First-principles data

Q: What does r2SCAN+SOC give for the (0 0 1) face of W2Mo5 [I4/mmm, tetragonal] (film 11.0 angstroms in thickness)?
A: The surface energy σ is 3.52 J/m².

Task: estimate the HSE06 result for the (100) surface of SrFeB [P4/nmm] (3.7 Å film) (remark: doubtful).
Answer: maximum local spin moment 2.175 μ_B

Q: What does HSE06 give for Na substituting for Si (site 2 of 2) in Pd2Si [P31m] (1 in 9)?
A: The density of states N(E) averaged over approximately EF ± 0.4 eV is 0.231 states/eV per atom.

Q: What does HSE06 give for the (10-10) face of La4In3 [R-3, rhombohedral] (film 8.4 angstroms in thickness)?
A: The density of states N(E) averaged over approximately EF ± 0.2 eV is 0.672 states/eV per atom.

Task: estimate the PBEsol result for ordered In0.8Ga0.2P0.8As0.2 [I-4m2, tetragonal].
Answer: electron effective mass 0.04 mₑ

Q: What does PET-MAD-S 1.6 (machine-learned potential) give for CaScPt2Al [I-4m2, tetragonal]?
A: The formation energy is -1.13 eV atom⁻¹.

Q: What does PET-OMAD-S (machine-learned potential) give for CaMg2Cu2 [Cmc2_1, orthorhombic]?
A: The mean atomic volume is 20.2 Å³/atom.

Task: estimate the r2SCAN result for Sc3As2Se [Immm, orthorhombic].
Answer: density of states N(E) averaged over approximately EF ± 0.2 eV 0.311 states/eV per atom

Q: What does LDA give for the (0 1 0) face of strontium trisulfide (SrS3) [Aea2, orthorhombic] (film 8.1 angstroms in thickness)?
A: The ionization energy is 5.16 eV.

Task: estimate the PBEsol result for a neutral Hf vacancy in HfCoSi [P4/nmm] (24-atom cell).
Answer: density of states N(E) averaged over approximately EF ± 0.4 eV 0.672 states/eV per atom

Task: estimate the PET-MAD-S 1.6 (machine-learned potential) result for neutral antisite silicon on the tin sublattice in ordered Sn0.2Si0.8 [Cm, monoclinic] (30-atom supercell, Sn-rich conditions).
Answer: E_form -0.44 eV

Task: estimate the HSE06 result for the (1 1 0) face of Pb2Ti3O8 [C2/m, monoclinic] (film 10.6 angstroms in thickness).
Answer: surface energy σ 0.54 J/m²

Q: What does r2SCAN+SOC give for Mg2TaN3 [C2/c, monoclinic] (remark: doubtful: it includes the strain energy of another functional's geometry)?
A: The formation energy is -1.32 eV atom⁻¹.

Q: What does PBEsol give for V5Mo2 [C2/m, monoclinic] (remark: without LO-TO splitting)?
A: The highest phonon wavenumber at q = 0 (without LO–TO splitting) is 283 1/cm.

Task: estimate the LDA result for the (0 0 1) face of MoAl2 [Cmcm, orthorhombic] (film 11.0 angstroms in thickness).
Answer: density of states N(E) averaged over approximately EF ± 0.2 eV 0.618 states/eV per atom

Q: What does HSE06 give for a neutral molybdenum self-interstitial in ordered MoS1.5Se0.5 [P-6m2, hexagonal] (36 atoms/cell)?
A: The calculated largest spacing between adjacent energy levels near the Fermi level is 0.348 eV and the calculated energy separation between the highest filled and lowest empty states is 0.000 eV.
As measured, MoS1.5Se0.5 (alloy, P63/mmc) has an optical gap of 1.79 eV (1 layer, photoluminescence).

Task: estimate the r2SCAN+SOC result for Sn substituting for Ga in SC16 GaAs [Pa-3] (1 in 32) (remark: doubtful: it includes the strain energy of another functional's geometry).
Answer: substitution energy 0.94 eV

Task: estimate the PBEsol result for Nb5MoC6 [P-62m, hexagonal].
Answer: density of states N(E) averaged over approximately EF ± 0.4 eV 0.710 states/eV per atom, arithmetic mean of the Voigt and Reuss shear moduli 124.3 GPa, E_Hill 327.6 GPa, highest Γ-point phonon frequency of the simulation cell 697.9 1/cm, mixing energy relative to MoC and NbC in the P-6m2 structure 8.058 meV per atom and Hill-averaged Poisson ratio 0.318

Task: estimate the mBEEF result for the (0 1 0) face of Hf3Ni2Zn9 [Immm, orthorhombic] (film 9.1 angstroms in thickness) (remark: doubtful: it includes the strain energy of another functional's geometry).
Answer: surface energy σ 1.48 J/m²

Task: estimate the MS-PBEl result for a neutral V-on-Zr antisite in Zr2VCo3 [R-3m] (24-atom cell).
Answer: density of states N(E) averaged over approximately EF ± 0.4 eV 0.879 states/eV per atom, spin polarization near EF 3.81 %, net magnetic moment of the simulation cell (spin only) 2.494 μ_B and maximum local spin moment 1.751 μ_B

Q: What does HSE06 give for the (11-20) face of MgCd2STe2 [P3m1, trigonal] (film 8.8 angstroms in thickness)?
A: The ionization energy is 6.17 eV.

Task: estimate the HSE06 result for a tellurium-on-selenium substitution (next to 1 Ag, 2 Sc and 1 Zr) in ScAgZrSe4 [Imma, orthorhombic] (on 1 of 32 sublattice sites).
Answer: calculated largest spacing between adjacent energy levels near the Fermi level 0.990 eV and calculated energy separation between the highest filled and lowest empty states 0.990 eV

Q: What does r2SCAN give for a neutral selenium monovacancy (next to 3 Hf) in ordered Hf0.75Ti0.25SSe [P-3m1, trigonal] (relative to the pure elements, supercell of 36 atoms) (remark: doubtful: it includes the strain energy of another functional's geometry)?
A: The E_form is 3.81 eV.

Q: What does r2SCAN give for Al substituting for Ga (12-fold site) in SrCoGa5 [P4/mmm] (1 in 20)?
A: The unit-cell parameter a is 4.297 Å, the c-axis length is 6.981 Å, the ⟨dNN⟩ (dopant site, 12-fold coordination) is 3.060 Å and the ΔV_atom/V_atom is -0.106 %.